First-principles data

At the rev-vdW-DF2 level, an ultrathin sheet of SnGeO2 shows an ionization potential of 5.8 eV. According to rSCAN, tetragonal Cs3CoBr5 (I4/mcm) (biaxial ε∥ = -2%, (001) plane) has a magnetic moment of 0.3 μB/atom. At the GW (G0W0 from PBE) level, anatase TiO2 (I41/amd) (+3% shear strain between [110] and [001]) shows a calculated smallest direct gap of 3.946 eV. When unstrained TiO2 (anatase, I41/amd) is measured, the smallest direct gap is 3.98 eV (experiment quoted from earlier work). At the WC level, monoclinic TiZrO4 (P21) shows a calculated smallest direct gap of 2.690 eV. Experimentally, TiZrO4 (alloy, Pbcn) has a band gap of 3.65 eV (diffuse reflectance at room temperature). At the DFT (LDA) level, orthorhombic PbCd2SeTe2 (Imm2) shows a calculated smallest direct gap of 1.095 eV. At the hybrid DFT (HSE06) level, rhombohedral Cu3TeS3Cl (R3m) (+1.5% [1-100]/[11-20] shear strain) shows a calculated band gap of 1.7 eV. At the DFT (PBE) level, CuPt-ordered InGaSb2 (remark: without LO-TO splitting) shows a highest zone-center phonon of 200 cm-1. According to PET-OMAD-S (machine-learned potential), tetragonal BaSrHf2O6 (I-42m) (biaxial ε∥ = -2%, (110) plane) has a volume of 13 Å³/atom. At the DFT (PBEsol) level, hexagonal Ta2Nb3N5 (P-6m2) (-2.25% biaxial strain in (0001), no Poisson relaxation) (remark: doubtful) shows a density of states within about 0.2 eV of the Fermi level of 0.069 states/eV per atom. At the DFT (PBEsol) level, cubic BaTiO3 (Pm-3m) shows an energy relative to the R3m structure of 5.15 meV/atom. According to DFT (PBE), trigonal Cd8SSe4Te3 (P3m1) (biaxial ε∥ = -1%, (0001) plane) has a strain normal to the (0001) plane of 0.837 %. At the DFT (PBEsol) level, hexagonal MoWCo6 (P-6m2) shows a magnetic moment of 0.2 μB/atom. According to DFT (PBEsol), Zr3Ag3In2 (Pmm2) has a volume of 20 Å³/atom. At the DFT (PBEsol) level, an ultrathin sheet of Sn2SSe (remark: doubtful: the k-points may have missed a band edge, or a crossing of bands) shows an ionization potential of 4.3 eV. At the HSEsol level, orthorhombic AuCuHgI4 (P222) (at the lattice parameters of AgCuHgI4) shows a calculated band gap of 1.3 eV. At the DFT (PBEsol) level, pseudobrookite Fe2TiO5 (+3% biaxial strain in (100), no Poisson relaxation) shows a magnetic moment of 0.0 μB/atom.